First-principles data

Crystal  Symmetry  System  measured  Theory  Remark  Result
Sc3Ag2CsTe6  C2/m, No. 12  -  -  HSEsol  -  formation energy from the elements -1.16 eV/atom
FeCo3N  Pm-3m  -  -  r²SCAN  -  site magnetic moment (max.) 3.29 μ_B; spontaneous magnetization 1.81 T; spin polarization ratio at the Fermi energy (absolute value) 80 %
TlCsF3  Fm-3m, No. 225  -  -  r²SCAN  -  B_0 36 GPa
Ba3SrCo4O12  Pmm2  -  -  r2SCAN+U  the magnetic order is undecided  net magnetic moment μ 0.00 μB/atom
InCuY2  Fm-3m, No. 225  -  -  GGA-PBE  -  net magnetic moment μ 0.00 μB/atom
BeGdSi  I41md, No. 109  -  -  r²SCAN  -  density 6.02 g/cc; cohesive energy of the solid 4.80 eV/atom; D(E_F) 0.458 per eV per atom
C14 Mn2Ti  -  -  volume 13.38 Å³/atom (diffraction)  GGA-PBE  -  cell volume per atom 12.6 A^3/atom
SnInNaS4  Pmma, No. 51  -  -  r²SCAN  -  formation energy from the elements -0.85 eV/atom
CdYAgTe3  R3m, No. 160  -  -  r2SCAN+rVV10  -  cell volume per atom 32.4 A^3/atom
ReNbY2N6  R3, No. 146  -  -  r²SCAN  -  optical dielectric constant calculated with r2SCAN 11.46
MoTa3C4  Pm-3m, No. 221  -  -  r²SCAN  -  formation energy from the elements -0.47 eV/atom
Ba2MnScO5  Pbam  -  -  r2SCAN+U  -  formation energy from the elements -3.02 eV/atom
Ni2LiSi  Fm-3m, No. 225  -  -  PBEsol+DMFT at 600 K with a fixed double counting, paramagnetic  -  band gap of the paramagnetic state from DMFT 0.0 eV; DMFT quasiparticle mass enhancement m*/m_b 1.3; Sommerfeld parameter γ per f.u. in dynamical mean-field theory (DMFT) 6.0 mJ/(mol K²); largest instantaneous local magnetic moment along one axis from DMFT 0.95 μ_B; maximum persistent local magnetic moment along one axis in the paramagnetic state (DMFT) 0.1 μ_B
praseodymium metaphosphate  C2221, No. 20  -  volume 13.49 Å³/atom (diffraction)  r2SCAN0  -  cell volume per atom 13.6 A^3/atom
Ca3Sm2Tc3O12  P-1  -  -  HSE  -  formation energy from the elements -2.56 eV/atom
ZnTi3Sb2  P-4m2, No. 115  -  -  r²SCAN  -  formation energy from the elements -0.38 eV/atom
InLiK2F6  P-3m1, No. 164  -  -  PBE0  -  computed minimum direct band gap 8.26 eV; density 3.25 g/cc; energy relative to competing phases 71 meV/atom
thallium vanadium sulfide  P-43m, No. 215  no spin  Tl3VS4 (cubic, I-43m): density 6.22 g/cm³ (single crystal, 298 K)  r²SCAN  -  density 3.11 g/cc; cohesive energy of the solid 3.50 eV/atom
LiAlSe2  Pna21  -  -  r²SCAN  -  formation energy from the elements -1.26 eV/atom
GaTaCo2  Fm-3m, No. 225  transition: Curie  -  PBE force theorem  -  paramagnetic Curie temperature θ_p (force theorem) 485 K; spin-wave bandwidth (magnetic force theorem) 609 meV; coefficient D of the long-wavelength magnon dispersion ħω ≈ Dq² from the force theorem 365 meV Å²
FeOHF2  I41/amd, No. 141  -  -  r2SCAN+U  -  cell volume per atom 14.4 A^3/atom
SrMo2O7  C2/c  -  -  r²SCAN  -  density 3.71 g/cc; cohesive energy of the solid 5.72 eV/atom
Ti2Sc2B5C  Cmcm, No. 63  -  -  r²SCAN  -  formation energy from the elements -0.91 eV/atom
Pt2K3O4  Cmcm, No. 63  -  volume 18.21 Å³/atom (diffraction)  r²SCAN  -  cell volume per atom 18.0 A^3/atom
Si2O(SO4)3  P6322  -  -  r²SCAN  -  cell volume per atom 16.9 A^3/atom
TiBe2  Fd-3m  -  -  GGA-PBEsol  -  site magnetic moment (max.) 0.72 μ_B; spontaneous magnetization 0.38 T; spin polarization ratio at the Fermi energy (absolute value) 2 %; lowest energy among non-FM spin configurations, referenced to FM 29 meV per magnetic atom
AgCo3CrS5  R3m  -  -  r²SCAN  -  formation energy from the elements -0.58 eV/atom
Bi2CdBa2  Ibam, No. 72  -  -  r2SCAN+rVV10  -  cell volume per atom 39.3 A^3/atom
NaRbSe  P63/mmc, No. 194  -  -  r2SCAN+rVV10  -  computed minimum direct band gap 2.41 eV
Ni5Hf  P6/mmm, No. 191  -  -  GGA-PBE  -  cell volume per atom 12.8 A^3/atom
NbCoBa2O6  C2/m, No. 12  -  -  r2SCAN+U  -  net magnetic moment μ 0.00 μB/atom
CdMg2F6  P-31m, No. 162  -  -  a learned potential, quasi-harmonic to first order, on a structure that the potential relaxed and DFT didn't  -  MLIP-predicted c-axis CTE at 300 K 7.8 ppm/K